First-principles data

Compound  Symmetry  Case  measured  Functional  Remark  Result
monoclinic potassium barium cadmium telluride (K2BaCd2Te4)  C2/m, No. 12  -  -  HSE06  -  computed Eg 2.14 eV
tetragonal intermetallic Mn3FePdNi3  P4mm, No. 99  -  -  MACE-MPA-0 (machine-learned potential)  doubtful: it relaxed to a cell whose proportions differ from the given one's by over 8%  Hill shear modulus 50.68 GPa; Hill Young's modulus EH 137.2 GPa; C11 190.4 GPa; C12 120.5 GPa; C13 153.2 GPa; C33 176.8 GPa
tetragonal intermetallic Sr4CaHg  P4/mmm, No. 123  -  -  PET-OMAD-S (machine-learned potential)  -  formation energy per atom -0.19 eV atom⁻¹
rhombohedral copper aluminum sulfide (CuAlS2)  R-3m, No. 166  -  CuAlS2 (chalcopyrite, I-42d): band gap = 3.5 eV  PBEsol  -  computed Eg 1.34 eV
C10H9NO2  P21  at 2 GPa  -  rVV10  -  softest optical mode frequency at q = 0 (negative if unstable) 50.09 cm⁻¹
C12H12N2Te2  P-1  at 2 GPa  -  HSE06+D3  -  computed Eg 2.05 eV
BaSrHf2O6  P4/mmm  -  -  PET-OMAD-S (machine-learned potential)  -  volume per atom 14.0 Å³/atom
CdHg4STe4  Imm2  -  -  PBEsol+D3(BJ)  doubtful: it includes the strain energy of another functional's geometry  formation energy per atom -0.12 eV atom⁻¹
C10H6Tl2F4N4  C2/m  -  -  DD-r²SCANH  -  computed smallest valence-to-conduction band gap at the same k-point 4.124 eV
monoclinic hafnium tungsten nitride (HfW3N4)  C2/m, No. 12  -  -  WC  -  mean density of states in a window of roughly ±0.2 eV centred on EF 0.392 states/eV per atom
tetragonal manganese aluminum silicide (Mn2AlSi)  I4/mmm, No. 139  AFM stacking of FM (001) layers  -  PBEsol  -  volume per atom 11.9 Å³/atom
KBaBi  F-43m  -  -  SOGGA  doubtful  direction-averaged optical dielectric constant 6.990; orientationally averaged refractive index in the long-wavelength limit 2.644
AgBiTe2  R3m  -  AgBiTe2 (rocksalt (B1), Fm-3m): band gap = 0.3 eV  LDA  -  computed Eg 0.20 eV
CaZn7O12  Im-3  -  -  r2SCAN  -  computed Eg 0.00 eV
orthorhombic magnesium boride (MgB4)  Pnma, No. 62  -1.2% (100) biaxial strain  -  r2SCAN  -  direction-averaged hole mass mh (harmonic mean) 0.200 m_0; strain energy Es 3.103 meV atom⁻¹; mean in-plane normal stress in the tension-positive convention -4.635 GPa
orthorhombic intermetallic Ti5Cr  Cmmm, No. 65  strained +4.5% in shear between [001] and [010]  -  WC  -  mean density of states in a window of roughly ±0.2 eV centred on EF 1.296 states/eV per atom
CaCu2HfS4  I222  at 3 GPa  -  mTASK  -  50th-percentile optical transition energy 5.507 eV
hexagonal KSrCO3F  P-6m2, No. 187  -  -  PBEsol  -  formation energy per atom -2.49 eV atom⁻¹
orthorhombic Al8AsPS4  Amm2, No. 38  -  -  PBEsol  -  volume per atom 19.7 Å³/atom
tetragonal calcium silver germanide (CaAg6Ge2)  P4/mmm, No. 123  -  -  HSE06  -  mean density of states in a window of roughly ±0.2 eV centred on EF 0.230 states/eV per atom
monoclinic CrPS3  C2/m, No. 12  -  -  r2SCAN  -  mean density of states in a window of roughly ±0.2 eV centred on EF 0.311 states/eV per atom; spin polarisation near the Fermi level 37.48 %; maximum local spin moment 3.111 Bohr magnetons
ThPb  I41/amd  -  -  WC  -  mean density of states in a window of roughly ±0.2 eV centred on EF 1.066 states/eV per atom; mean carrier speed at the Fermi energy 3.715 10⁵ m/s
tetragonal intermetallic ScCu2Zn  P4/mmm, No. 123  -  -  SCAN  -  computed Eg 0.00 eV
tetragonal intermetallic Ir5Ni  P4/mmm, No. 123  lattice fixed to that of Ir5Pt  -  PBEsol  -  mean density of states in a window of roughly ±0.2 eV centred on EF 1.208 states/eV per atom
orthorhombic Ca4TeSF4  Cmmm, No. 65  under uniaxial strain of +2.4% in the [010] direction, other dimensions fixed  -  vdW-DF-cx  -  computed Eg 2.39 eV
chalcopyrite AgAlTe2  -  +3% biaxial strain in (100), no Poisson relaxation  unstrained AgAlTe2 (I-42d): band gap = 2.27 eV (300 K, room-temperature measurement quoted from Tell et al.)  HSE06  -  computed Eg 1.85 eV
orthorhombic ordered Zn0.5Cd0.5S0.25Se0.25Te0.5  Amm2, No. 38  -1.6% (001) biaxial strain  -  PBEsol  -  volume per atom 26.7 Å³/atom
Fe4Co2PtNi3  Amm2  -  -  vdW-DF2  -  magnetic moment 1.55 μ_B/atom
tetragonal intermetallic PtAgCu6  P4/mmm, No. 123  -  -  rev-vdW-DF2  doubtful: it includes the strain energy of another functional's geometry  formation energy per atom -0.03 eV atom⁻¹
tetragonal vanadium hafnium sulfide (VHfS4)  I-4, No. 82  AFM stacking of FM (110) layers  -  HSE06  -  computed Eg 1.83 eV
monoclinic Ga2AlPSe3  Cm, No. 8  lattice fixed to that of Ga2AlAsSe3  -  LAK  -  computed smallest valence-to-conduction band gap at the same k-point 1.187 eV
tetragonal intermetallic CrCoPt6  P4mm, No. 99  -2% (001) biaxial strain  -  r2SCAN  -  volume per atom 14.4 Å³/atom